Simulation summary

formula & symmetry & case & method & remark & bulk modulus [GPa] & experimental value \\
\hline
tetragonal hafnium oxide & P4$_{2}$/nmc, #137 & - & DFT-r2SCAN & - & 209 & HfO2 (PbCl2 type, Pnma): bulk modulus 340 GPa \\
cubic Ni$_{5}$Ti & F$\bar{4}$3m, #216 & - & DFT (LDA) & - & 237 & - \\
orthorhombic ordered Ba$_{0.5}$Sr$_{0.5}$ZrO$_{3}$ & Pmm2, #25 & - & DFT-PBEsol & - & 155 & - \\
In2PAs & R3m & - & DFT-PBE & - & 53 & - \\
trigonal ordered NbS$_{1.5}$Se$_{0.5}$ & P3m1, #156 & - & PBE+D3(BJ) & - & 55 & - \\
cubic Al$_{2}$PtCo & Fm$\bar{3}$m, #225 & in the CoNiAl$_{2}$ lattice & MACE-MPA-0 (machine-learned potential) & - & 319 & - \\
trigonal Al$_{3}$P$_{2}$As & P3m1, #156 & - & DFT (LDA) & - & 85 & - \\
rhombohedral perovskite cesium germanium bromide & - & - & PBEsol+D3(BJ) & doubtful: this method may have relaxed the cell to another structure than the given one & 30 & - \\
monoclinic CdCaBr$_{4}$ & P2/m, #10 & - & PET-OMat-S+D3(BJ) (machine-learned potential) & - & 17 & - \\
cubic hafnium nitride & Fm$\bar{3}$m, #225 & in the TiN lattice & DFT-r2SCAN & - & 606 & unstrained HfN (rock salt, Fm-3m): bulk modulus 306 GPa (from single-crystal elastic constants) \\
rhombohedral scandium aluminate & R3m, #160 & - & MACE-MPA-0 (machine-learned potential) & - & 193 & ScAlO3 (Pnma): bulk modulus 218 GPa (isothermal equation of state from diffraction to 5.2 GPa) \\
tetragonal B$_{2}$SbP & P$\bar{4}$m2, #115 & - & PET-OMat-S (machine-learned potential) & - & 119 & - \\